The (010) surface of monoclinic AgGaSi2As2P2 [#5] was studied in r2SCAN meta-GGA (remark: may be polar), where its surface energy equals 0.8 J/m2.
Within optB86b-vdW, 1T-silicon ditelluride is found to have a formation enthalpy of 0.1 eV atom⁻¹.
Within full matrix elements in PBEsol, on HSE06's bands, orthorhombic Cd2ZnSe2S [#36] is found to have a μn computed using full matrix elements of 620 cm²/(V s).
monoclinic mercurous tungstate (Hg2WO4) [#14] was studied in r2SCAN meta-GGA, where its computed EP at the smallest direct gap equals 0.37 eV.
Within HSEsol, monoclinic Ba3Y2ScTi3N9 [#15] is found to have a formation enthalpy of -1.6 eV atom⁻¹.
Within r2SCAN meta-GGA, orthorhombic Ta3Nb3V2Ir8Ge8 [#25] is found to have a magnetization M of 0.0 μB/atom.
Within r2SCAN meta-GGA, orthorhombic ScHf3N4 [#65] is found to have a formation enthalpy of -2.0 eV atom⁻¹.
Within r2SCAN+rVV10, Pb4MgSeS4 [P3m1] is found to have a static dielectric constant ε0 of 30.
Within r2SCAN meta-GGA, cubic Hf3TaN4 [#221] is found to have a root-mean-square Fermi speed ⟨v_F²⟩^(1/2) of 10.38 10⁵ m/s, an intraband plasma frequency for a-axis polarisation of 9.08 eV, an ωp,b of 9.08 eV and a c-axis plasma frequency of 9.08 eV.
Within r2SCAN meta-GGA, La3AlO [Pm-3m] (spin-orbit: if heavy) is found to have a 300 K resistivity of 8-nm-wide square nanowires from r2SCAN, corrected for spin-orbit interaction where applicable of 35.8 micro-ohm cm.
monoclinic B2O3NH3 [#4] was studied in HSE06+D3, where its formation enthalpy equals -1.5 eV atom⁻¹.
Within r2SCAN+rVV10, cubic Co2AlRh3S8 [#212] is found to have a magnetization M of 0.0 μB/atom.
Tl3InTe4 [I-42m] was studied in r2SCAN+rVV10, where its compression modulus equals 27 GPa.
Within r2SCAN+rVV10, alpha-tin monoxide [#129] (temperature: 300) (remark: without scattering by electrons) is found to have a lattice contribution to the thermal conductivity at 300 K, maximized over direction (Boltzmann equation, r2SCAN functional) of 12.24 W m⁻¹ K⁻¹, a r2SCAN-BTE orientationally averaged lattice thermal conductivity at 300 K in the isotopically pure limit of 9.61 W m⁻¹ K⁻¹, a lattice thermal conductivity along the a axis at 300 K from the Boltzmann transport equation with r2SCAN of 12.24 W m⁻¹ K⁻¹, a b-axis κl at T = 300 K obtained by solving the BTE with the r²SCAN functional of 12.24 W m⁻¹ K⁻¹ and a κL along c at 300 K (r2SCAN-BTE) of 4.00 W m⁻¹ K⁻¹.
SiO2 [Fdd2] was studied in r2SCAN meta-GGA, where its density ρ equals 2.84 g cm⁻³, its signed distance to the hull of all other phases (positive above) equals 53 meV/atom and its atomization energy per atom equals 6.42 eV atom⁻¹. Measurements on SiO2 (phase not stated) find a density of 2.65 g/cm³ (crystalline). Measurements on SiO2 (quartz, P3121) find a cohesive energy of 446 kcal/mol, or 6.45 eV per atom (298 K).
Within Meep, on r2SCAN, Sc2TcRu [Fm-3m] is found to have a wire-grid polarizer extinction ratio at 365 nm of 36.2 dB and a wire-grid transmittance T at λ = 365 nm of 64 %.
cubic RhSbSe [#198] was studied in r2SCAN+rVV10, where its volume equals 20 A^3/atom.
bismuthinite (Bi2S3) [Pnma] was studied in HSE06 hybrid DFT, where its computed smallest direct gap equals 2.00 eV and its bandgap calculated with spin–orbit coupling (SOC) equals 1.46 eV. When it is measured, the band gap is 1.3 eV (orthorhombic). When Bi2S3 (Pnma) is measured, the smallest direct gap is 1.7 eV (electrodeposited film).
The (110) surface of alpha-Ta5Si3 [I4/mcm] was studied in r2SCAN meta-GGA, where its surface energy equals 2.8 J/m2.
Within r2SCAN+rVV10, orthorhombic beryllium silicon nitride (BeSiN2) [#29] is found to have a formation enthalpy of -1.5 eV atom⁻¹.
Within G0W0@PBEsol, B2 TaMo (start: PBEsol) is found to have a PBEsol+G0W0 quasiparticle lifetime of electrons 2 eV above the Fermi level of 16.7 fs, an electron inelastic mean free path at 2 eV (G0W0 on top of PBEsol) of 9.8 nm, a G0W0/PBEsol hot-hole lifetime at 2 eV of 4.4 fs, an inelastic mean free path λh for holes at 2 eV from one-shot GW with a PBEsol starting point of 1.5 nm and an electron inelastic mean free path at 5 eV (G0W0 on top of PBEsol) of 1.4 nm.
trigonal Mg5ZnSb4 [#156] (temperature: 300, bands: hse06, carriers: electrons, doping: 19) was studied in perturbation theory (r2SCAN), where its electronic contribution to the dielectric constant as entered in AMSET equals 13.0.
Within r2SCAN+rVV10, the (10-2) surface of monoclinic PbS3 [#11] is found to have a surface energy of 0.2 J/m2.
hexagonal silver chloride (AgCl) [#194] was studied in r2SCAN meta-GGA, where its maximum phonon frequency ω_max at the Gamma point (no NAC) equals 193 cm-1, its IR intensity ratio I_max/ΣI equals 65 %, its maximum IR mode intensity equals 141 km/mol per formula unit, its volume-normalised total infrared band strength equals 5.03 km/mol per Å³ and its ν (strongest IR line) equals 119 cm-1. Experiment gives AgCl (Fm-3m) a highest zone-centre phonon of 105 cm⁻¹ (290 K, far-infrared reflection).
Within r2SCAN meta-GGA, rhombohedral CaSc7O4 [#160] is found to have a shear modulus of elasticity of 40 GPa and a modulus of elasticity of 107 GPa.
Within r2SCAN meta-GGA, monoclinic TaW2O7F2 [#5] is found to have a magnetization M of 0.0 μB/atom.
cubic FeCoNi6 [#225] was studied in r2SCAN meta-GGA, where its maximum local magnetic moment equals 3.19 μB, its magnetization equals 1.29 T, its magnitude of the spin polarization at the Fermi level equals 67 % and its E(lowest non-FM order) − E(FM) equals 16 meV per magnetic atom.
Within r2SCAN+rVV10, the (100) surface of orthorhombic (BF3)(PF3) [#19] is found to have a surface energy of 0.1 J/m2.
orthorhombic Zn3FeSe4 [#25] was studied in r2SCAN meta-GGA, where its density ρ equals 5.18 g cm⁻³, its signed distance to the hull of all other phases (positive above) equals 37 meV/atom and its atomization energy per atom equals 3.10 eV atom⁻¹.
Within r2SCAN meta-GGA, hexagonal tungsten monoboride (WB) [#194] is found to have a shear modulus of elasticity of 124 GPa and a modulus of elasticity of 329 GPa. In experiments on WB (β, orthorhombic Bf CrB-type, Cmcm), the Young's modulus is 608 GPa.
RbMnP [P4/nmm] was studied in r2SCAN+rVV10, where its volume equals 24 A^3/atom.
Within r2SCAN+rVV10, orthorhombic KMn2HTe2 [#59] is found to have a shear modulus of elasticity of 11 GPa and a modulus of elasticity of 28 GPa.